Calculated properties

crystal & space group & system & method & remark & volume [Å³ per atom] & expt. \\
\hline
CsCl-type CsAu & Pm-3m, No. 221 & -2% uniaxial strain along [110] & DFT-PBE & - & 41 & unstrained CsAu (Pm-3m): volume = 38.71 Å³/atom (diffraction) \\
ZnSnF6 & Pm, No. 6 & -1.5% biaxial strain in the (100) plane & DFT-PBE & - & 13 & unstrained ZnSnF6 (R-3): volume = 13.55 Å³/atom (diffraction) \\
InGaZnO4 & R3m & -1% uniaxial strain along [11-20] & PET-MAD-S 1.6 (machine-learned potential) & - & 12 & - \\
W3MoO12 & P4mm, No. 99 & at 16 GPa & DFT (LDA) & - & 13 & - \\
In4TeSeS2 & P3m1 & - & PET-OMAD-S+D3(BJ) (machine-learned potential) & - & 27 & - \\
In4N3As & Pmm2 & - & PET-OMat-S (machine-learned potential) & - & 19 & - \\
Sn2GeSeTe2 & P21/m & - & DFT-PBE & - & 29 & - \\
PtMoSe4 & P-3m1 & - & optB88-vdW & - & 22 & - \\
Sn4SSe2Te & Cm, No. 8 & - & DFT-PBEsol & - & 27 & - \\
Cd4HgSe2Te3 & Imm2 & -1% biaxial strain in the (100) plane & DFT-PBEsol & - & 31 & - \\
ErS2 & P4/nmm & - & PET-OMat-S (machine-learned potential) & - & 19 & - \\
Ca2ZrTiO6 & P4mm & - & SevenNet-0 (machine-learned potential) & doubtful: it relaxed to a cell whose proportions differ from the given one's by over 8% & 14 & - \\
hcp Al & P63/mmc & - & DFT-PBEsol & - & 16 & Al (Fm-3m): volume = 16.60 Å³/atom (diffraction) \\
rock salt AlAs & Fm-3m, No. 225 & - & GFN1-xTB (tight binding) & - & 17 & AlAs (F-43m): volume = 22.67 Å³/atom (diffraction) \\
beta-Si3N4 & P63/m & +1.5% uniaxial strain along [11-20] & DFT-PBE & - & 11 & unstrained Si3N4 (P63/m): volume = 10.42 Å³/atom (diffraction) \\
B2 SbIn & - & - & DFT-PBE & - & 27 & SbIn (F-43m): volume = 34.12 Å³/atom (diffraction) \\